Computed values

8H-ZnS by LAK → volume 20.3 A^3/atom [observed: volume 19.71 Å³/atom (8-layer polytype, diffraction)]